Computed values

| crystal | space group | method | remark | bulk modulus B0 [GPa] | experiment |
|---|---|---|---|---|---|
| Cs₂TaNbO₆ | P4/mmm | DFT (PBEsol) | - | 187 | - |
| BaAlGa | P-6m2 | r2SCAN meta-GGA | - | 40 | - |
| WP (tungsten monophosphide) | P-6m2 | DFT (PBE) | - | 241 | - |
| NaTaOH₃ | P-1 | PET-OMat-S (machine-learned potential) | - | 41 | - |
| TiCrC | R3m | MACE-MPA-0 (machine-learned potential) | - | 161 | - |
| SrFeO2 | P4/mmm | CHGNet 0.3.0 (machine-learned potential) | - | 78 | - |
| InGaAl₂Sb₄ | R3m | DFT (PBEsol) | - | 50 | - |
| TaNbC₂ | Pmma | DFT (PBEsol) | - | 327 | - |
| Bi2AlFeO6 | R3 | WC | not the ground state | 137 | - |
| W2MoSi6 | C222 | PET-OMAD-S (machine-learned potential) | - | 211 | - |
| AgV₂Sb₃ | P-4m2 | DFT (PBEsol) | - | 110 | - |
| InAlS₃ | P6₃/mmc | SevenNet-0 (machine-learned potential) | - | 76 | - |
| SnSiC₂ | P3m1 | DFT-LDA | - | 179 | - |
| Ga₃AlAs₃Sb | Amm2 | GFN1-xTB (tight binding) | - | 58 | - |
| MnFeNi₆ | P4/mmm | PET-OMat-S (machine-learned potential) | - | 171 | - |
| Fe3Co4Pt | I4/mmm | EAM (force field) | doubtful: it relaxed to a cell whose proportions differ from the given one's by over 8% | 220 | - |
| Heusler MnNi₂Sn | - | PET-OMat-S (machine-learned potential) | - | 141 | - |
| hexagonal diamond elemental tin | P6₃/mmc | DFT-LDA | - | 46 | Sn (I41/amd): bulk modulus 52.3 GPa |
| InAlNSb | P3m1 | MACE-MPA-0 (machine-learned potential) | - | 60 | - |
| MnCu₇Bi₄ | Amm2 | SevenNet-l3i5 (machine-learned potential) | doubtful: it relaxed to a cell whose proportions differ from the given one's by over 8% | 78 | - |
| rhombohedral Sb2Se3 | R-3m | PBE+D3(BJ) | - | 41 | Sb2Se3 (Pnma): bulk modulus 30 GPa (powder, pressure-volume equation of state) |
| InSb₃Se₂Te₄ | R3m | SevenNet-0+D3(BJ) (machine-learned potential) | - | 43 | - |
| ScMoMnCo | P4mm | PET-OMat-S (machine-learned potential) | - | 138 | - |
| zinc-blende GaN | F-43m | DFT (PBE) | - | 172 | GaN (wurtzite, P63mc): bulk modulus 187 GPa (high-pressure X-ray diffraction) |